First-principles data

formula  space group  case  theory  remark  result  experiment
GeSi3  R3m  uniaxial [0001] strain of +2.4%  PBEsol  doubtful: the gap is so narrow that the bands may be inverted  m_e* 0.27 m0  -
ZrSi3O8  P-4m2  +1.5% (001) biaxial strain  PBEsol  -  lattice strain perpendicular to the (001) planes -2.094 %  -
Ti3ZrNb2N6  P3m1  -  r2SCAN+rVV10  -  DOS within ~0.4 eV of E_F 0.409 states/eV per atom  -
In2PAs  P-4m2  -  PBEsol  -  average volume per atom 26.6 Å3/atom  -
Hg4SSe3  P3m1  -1.2% (0001) biaxial strain  r2SCAN  -  calculated VBM–CBM gap 0.00 eV  -
4H-ZnS  -  -  LDA  -  harmonic average of the effective mass of holes over crystal directions 0.376 m0  ZnS (phase not stated): hole mass = 0.57 m_e (average weighted mass)
TiSn3Se8  P-3m1  -  LDA  doubtful: it includes the strain energy of another functional's geometry  formation enthalpy -0.51 eV per atom  -
Ni3Ag3Al2  Pmm2  +2% (001) biaxial strain  LDA  -  DOS within ~0.2 eV of E_F 0.593 states/eV per atom; total energy per atom referenced to zero strain 6.562 meV/atom; direction-averaged in-plane stress σ_ip (positive for tension) 3.870 GPa  -
Cd2F3Cl  R3m  at a pressure of 2 GPa  PBE0@PBE  -  calculated minimum direct energy gap 4.891 eV  -
SnAl2GeO6  R3  +2.4% (0001) biaxial strain, out-of-plane dimension fixed  PBEsol  -  m_e* 0.71 m0  -
Ag2Se  Pn-3m  -  PBEsol  -  density ρ 5.594 g/cm^3; mean nearest-neighbor separation 2.422 Å; a 5.593 Å; average distance from the Se site to its 4 nearest neighbors 2.422 Å  Ag2Se (orthorhombic, P212121): density = 8.2 g/cm³
CsCl-type RuSi  Pm-3m  -  optB88-vdW  without LO-TO splitting  highest phonon wavenumber at q = 0 (without LO–TO splitting) 194 cm⁻¹  -
AgAl  R-3m  +2.4% (0001) biaxial strain  LDA  -  average volume per atom 16.3 Å3/atom  -
Ta3NbS10  Pmm2  -  r2SCAN  -  average volume per atom 22.6 Å3/atom  -
Heusler Co2MnSi  Fm-3m  -  LDA  -  second-order elastic constant C12 211.6 GPa; second-order elastic constant C44 163.8 GPa; maximum spin magnetic moment on a single atom 2.763 μB; VRH Poisson's ratio 0.300; longitudinal sound velocity v_l (polycrystalline) 7.297 km/s; polycrystalline shear wave velocity 3.899 km/s  ordered moment = 3.57 μB (Heusler, for Mn)
Mg4H7F  Amm2  uniaxial [010] strain of -1%  PBEsol  without LO-TO splitting  highest phonon wavenumber at q = 0 (without LO–TO splitting) 1488 cm⁻¹  -
MnS2  Pa-3  -  LAK  doubtful  average volume per atom 19.8 Å3/atom  -
TaCo  Pm-3m  -  PBEsol  not the ground state  density ρ 14.32 g/cm^3; mean nearest-neighbor separation 2.624 Å; a 3.030 Å; average distance from the Ta site to its 8 nearest neighbors 2.624 Å  -
Au2P3  C2/m  at 1.5 GPa  PET-OMat-S (machine-learned potential)  -  average volume per atom 19.0 Å3/atom  Au2P3 (C2/m) at ambient pressure: volume = 18.77 Å³/atom (diffraction)
ScAlN2  Cm  -1% (010) biaxial strain  PBEsol  -  m_e* 1.10 m0  -
TiMo3S8  P-6m2  -  rev-vdW-DF2  doubtful: the average over energy may be far from the value at the Fermi level itself, and can even change the other way  DOS within ~0.4 eV of E_F 0.133 states/eV per atom  -
AgZn  P-6m2  -  MACE-MPA-0 (machine-learned potential)  -  Debye temperature from elastic constants 241.5 K  AgZn (Pm-3m): Debye temperature = 217 K (from the low-temperature heat capacity, on a polycrystal)
GeSnO2  -  nanosheet  PBEsol  -  valence band maximum below the vacuum level 5.00 eV  -
α-Ga2O3  -  -  SevenNet-0+D3(BJ) (machine-learned potential)  -  formation enthalpy -1.94 eV per atom  Ga2O3 (β, C2/m): formation enthalpy = -260.3 kcal/mol (298 K)